Simulation summary

According to AM05, magnetite (Fe3O4) [Fd-3m] (at 10 GPa) has an electronic density of states near the Fermi level (within about 0.4 eV) of 1.259 states/eV per atom and a spin polarisation of the electronic states near the Fermi level of -16.18 %.
According to HSEsol, CeIn₃Pt [I4mm, No. 107] has an electronic density of states near the Fermi level (within about 0.4 eV) of 0.342 states/eV per atom, a spin polarisation of the electronic states near the Fermi level of -0.33 % and a largest atomic spin magnetic moment of 1.008 Bohr magnetons.
At the DFT-r2SCAN level, HfPt₆Sr₃Ti₂ [Cmmm, No. 65] shows an electronic density of states near the Fermi level (within about 0.4 eV) of 0.586 states/eV per atom, a frequency of the highest optical mode at Γ in the computed cell of 246.5 cm-1 and a SrHfPt₂–SrTiPt₂ mixing energy (P4/mmm endmembers as reference) of 4.502 meV atom⁻¹.
At the DFT-PBEsol level, C₃HfTa₂ [P3̄m1, No. 164] (remark: doubtful) shows an electronic density of states near the Fermi level (within about 0.4 eV) of 0.263 states/eV per atom.
At the DFT-r2SCAN level, C₃MoNbTi [C2, No. 5] shows an electronic density of states near the Fermi level (within about 0.4 eV) of 0.388 states/eV per atom and a frequency of the highest optical mode at Γ in the computed cell of 698.8 cm-1.
According to AM05, Al₂Ga₂SrY [Imm2, No. 44] has an electronic density of states near the Fermi level (within about 0.4 eV) of 0.512 states/eV per atom.
According to vdW-DF3-opt2, CaAu3Ga2 [Cmmm] has an electronic density of states near the Fermi level (within about 0.4 eV) of 0.357 states/eV per atom.
At the DFT (LDA) level, CdAsBr [P21/m] shows an electronic density of states near the Fermi level (within about 0.4 eV) of 0.073 states/eV per atom.
According to DFT-PBEsol, C₆MoSi₅ [P3m1, No. 156] has an electronic density of states near the Fermi level (within about 0.4 eV) of 0.185 states/eV per atom, a Hill shear modulus of 150.1 GPa, a Young's modulus E in the Hill approximation of 367.9 GPa, a C11 of 452.0 GPa, a C12 of 125.3 GPa and a C13 of 86.53 GPa.
According to DFT (LDA), LaCeY6Ag4 [I4/mmm] (remark: doubtful: the average over energy may be far from the value at the Fermi level itself, and can even change the other way) has an electronic density of states near the Fermi level (within about 0.4 eV) of 1.457 states/eV per atom.
At the vdW-DF-cx level, Al₂GaZn₉ [P1̄, No. 2] (remark: doubtful: it relaxed to a cell whose proportions differ from the given one's by over 8%) shows an electronic density of states near the Fermi level (within about 0.4 eV) of 0.284 states/eV per atom.
At the HSE12 level, Ir₃PbSn₂ [R32, No. 155] shows an electronic density of states near the Fermi level (within about 0.4 eV) of 0.303 states/eV per atom.
At the DFT-r2SCAN level, ordered Sr₀.₅Ca₀.₅LaPt₄ [C2/m, No. 12] shows an electronic density of states near the Fermi level (within about 0.4 eV) of 0.615 states/eV per atom, a frequency of the highest optical mode at Γ in the computed cell of 198.3 cm-1 and a CaLaPt₄–SrLaPt₄ mixing energy (Immm endmembers as reference) of 2.796 meV atom⁻¹.
According to SCAN+rVV10, CHf₃N₂Ti₆ [C2/m, No. 12] has an electronic density of states near the Fermi level (within about 0.4 eV) of 0.608 states/eV per atom.
At the TPSS level, Ni₃RuSi₈ [Pm3̄m, No. 221] (+0.8% biaxial strain parallel to (001)) shows an electronic density of states near the Fermi level (within about 0.4 eV) of 0.239 states/eV per atom.
According to DFT-PBEsol, Ca₂O₆PtRu [C2/m, No. 12] has an electronic density of states near the Fermi level (within about 0.4 eV) of 0.354 states/eV per atom, a spin polarisation of the electronic states near the Fermi level of -1.58 %, a largest atomic spin magnetic moment of 1.024 Bohr magnetons and a CaPtO₃–CaRuO₃ mixing energy (Cmcm endmembers as reference) of 5.403 meV atom⁻¹.
According to DFT (LDA), Bi₂S₃SbSc₆ [C2/m, No. 12] has an electronic density of states near the Fermi level (within about 0.4 eV) of 0.523 states/eV per atom.
At the DFT-r2SCAN level, MnTa₄ [P1̄, No. 2] shows an electronic density of states near the Fermi level (within about 0.4 eV) of 0.765 states/eV per atom and a frequency of the highest optical mode at Γ in the computed cell of 241.2 cm-1.
According to HISS, N₆Nb₄VZr [R3, No. 146] has an electronic density of states near the Fermi level (within about 0.4 eV) of 0.223 states/eV per atom.
According to DFT-PBEsol, Hf₅S₆Ti [P6̄2m, No. 189] (+2% biaxial strain parallel to (0001)) has an electronic density of states near the Fermi level (within about 0.4 eV) of 0.169 states/eV per atom, a strain-induced change in total energy of 10.41 meV atom⁻¹ and a mean in-plane stress (negative in compression) of 5.059 GPa.
According to DFT-HSE06, L12 Fe₃Ga has an electronic density of states near the Fermi level (within about 0.4 eV) of 0.526 states/eV per atom, a spin polarisation of the electronic states near the Fermi level of -52.49 % and a largest atomic spin magnetic moment of 2.957 Bohr magnetons. In experiments on Fe3Ga (Fm-3m), the ordered moment is 2.18 μB (for Fe, 298 K, site D).
According to DFT-PBEsol, spinel MgV2O4 [Fd-3m] (+3% biaxial strain in the (001) plane, other dimensions held) (remark: not the ground state) has an electronic density of states near the Fermi level (within about 0.4 eV) of 0.649 states/eV per atom, a spin polarisation of the electronic states near the Fermi level of 86.18 %, a largest atomic spin magnetic moment of 1.601 Bohr magnetons, a strain-induced change in total energy of 20.49 meV atom⁻¹ and a mean in-plane stress (negative in compression) of 9.701 GPa. Experiment gives MgV2O4 (Fd-3m) an ordered moment of 0.47 μB (for V, the component along c, at a low temperature, by neutron diffraction, on a single crystal).
According to LDA (VWN), D1a MoNi₄ has an electronic density of states near the Fermi level (within about 0.4 eV) of 1.061 states/eV per atom.
According to HSE12s, In2B5N6P [R3m] (on the lattice of Ga2B5N6P) has an electronic density of states near the Fermi level (within about 0.4 eV) of 0.096 states/eV per atom.